Simulation summary

Crystal & Space group & Case & Method & Calculated minimum direct band gap [eV] & experiment \\
\hline
c-AsB & - & - & PBE+D2 & 3.292 & smallest direct gap 4.12 eV (zinc blende, 300 K, spectroscopic ellipsometry) \\
ordered Ge0.25Si0.75 & P3m1 & (0001) plane strained biaxially by -1% & GGA-PBE & 0.759 & - \\
Bi2CaMg2 & P-3m1 & - & r²SCAN & 1.136 & - \\
antifluorite Li2O & - & - & HSE06@PBE & 7.096 & - \\
MgHgSeTe & R3m & - & r²SCAN0 & 1.922 & - \\
rock-salt BaS & Fm-3m & at 4 GPa & WC & 1.937 & BaS (NaCl structure, Fm-3m) at ambient pressure: smallest direct gap 3.94 eV (2 K, at X) \\
CSi & Imm2 & - & r²SCAN & 1.932 & CSi (3C, F-43m): smallest direct gap 6.0 eV (298 K) \\
2H-S2Sn & - & - & LDA (VWN) & 1.441 & smallest direct gap 2.88 eV (CdI2 type, single crystal, forbidden direct transitions, optical absorption) \\